DFT results

According to r2SCAN, La1 O12 Ta4 in Im-3m, no. 229 has a G-modulus of 117 GPa and a modulus of elasticity in tension of 297 GPa.

At the r2SCAN level, Cr1 Mn1 Ti1 in Amm2, no. 38 shows a G-modulus of 75 GPa and a modulus of elasticity in tension of 182 GPa.

According to r²SCAN+U, Ir1 Ni1 O4 in Cmmm, no. 65 has a G-modulus of 87 GPa and a modulus of elasticity in tension of 226 GPa.

At the r²SCAN+rVV10 level, Ge1 Sb2 Te4 in R3m, no. 160 shows a G-modulus of 22 GPa and a modulus of elasticity in tension of 53 GPa.

At the r²SCAN+rVV10 level, Pt1 S2 in R-3m, no. 166 shows a G-modulus of 26 GPa and a modulus of elasticity in tension of 67 GPa.

According to r2SCAN, Cu3 Se4 V1 in P-43m, no. 215 has a G-modulus of 24 GPa and a modulus of elasticity in tension of 59 GPa.

According to r2SCAN, huntite-type GdGa$_{3}$(BO$_{3}$)$_{4}$ has a G-modulus of 68 GPa and a modulus of elasticity in tension of 182 GPa.

According to r²SCAN+rVV10, cubic Sc2O3 in Ia-3 has a G-modulus of 87 GPa and a modulus of elasticity in tension of 226 GPa. When it is measured, the shear modulus is 90 GPa (cubic, 293 K) and the Young's modulus is 225 GPa (ceramic).

At the r²SCAN+U level, Fe2 Mg1 O4 in Fd-3m, no. 227 shows a G-modulus of 74 GPa and a modulus of elasticity in tension of 194 GPa. In experiments on Fe2 Mg1 O4 (alloy, Fd-3m), the shear modulus is 80.1 GPa (ultrasonics at 300 MPa).

At the r2SCAN level, Ba1 Cu8 P4 in I4/m, no. 87 shows a G-modulus of 41 GPa and a modulus of elasticity in tension of 109 GPa.

According to r2SCAN, Fe7Ni in Im-3m has a G-modulus of 92 GPa and a modulus of elasticity in tension of 238 GPa.

According to r²SCAN+rVV10, B4 W1 Y1 in Pbam, no. 55 has a G-modulus of 209 GPa and a modulus of elasticity in tension of 482 GPa.

According to r2SCAN, Tm1 Zr5 in P-62m, no. 189 has a G-modulus of 45 GPa and a modulus of elasticity in tension of 114 GPa.

According to r²SCAN+rVV10, B2 Li2 S5 in C2/c, no. 15 has a G-modulus of 44 GPa and a modulus of elasticity in tension of 106 GPa.

According to r²SCAN+rVV10, Be2 P4 Si1 Sn1 in I-4, no. 82 has a G-modulus of 63 GPa and a modulus of elasticity in tension of 154 GPa.

At the r2SCAN level, Ge1 Ni7 in Fm-3m, no. 225 shows a G-modulus of 95 GPa and a modulus of elasticity in tension of 247 GPa.